DFT results

InPuRh (P6̄2m) | DFT-HSE06 (remark: not the ground state) | calculated band-gap energy: 0.0 eV
CoMoNi₂Si₄W (P1) | DFT-HSE06 | calculated band-gap energy: 0.0 eV
CdCu₈ (I4/mmm) | DFT-HSE06 | calculated band-gap energy: 0.0 eV
yttrium pentaphosphide (P2₁/m) | M06-2X | calculated band-gap energy: 2.8 eV
AgAu₂Pb (Cmc2₁) | WC | calculated band-gap energy: 0.0 eV
Ag₃CuSe₂ (R32), -1.5% biaxial strain in the (11-20) plane, other dimensions held | r2SCAN+SOC (remark: doubtful: the gap is so narrow that the bands may be crossed or inverted) | calculated band-gap energy: 0.1 eV
Nb₅S₂ (I4/mmm) | rev-vdW-DF2 | calculated band-gap energy: 0.0 eV
FeHfMnSn₂ (I4̄m2) | DFT-HSE06 | calculated band-gap energy: 0.0 eV
CdSiO3 (R-3c), on the lattice of ZnSiO3 | M11 | calculated band-gap energy: 11.1 eV; vs measured: unstrained CdSiO3 (P21/c): band gap 5.1 eV (powder, 10 K, synchrotron UV-VUV luminescence excitation edge)
Be₂Hg₂MgTe₅ (Imm2) | DFT-HSE06 | calculated band-gap energy: 1.4 eV
CsInSe₂Zn (Cmme) | vdW-DF3-opt1 (remark: doubtful: the gap is so narrow that the bands may be crossed or inverted) | calculated band-gap energy: 0.0 eV
BaTl2Se2O8 (R-3m) | DFT-HSE06 | calculated band-gap energy: 5.5 eV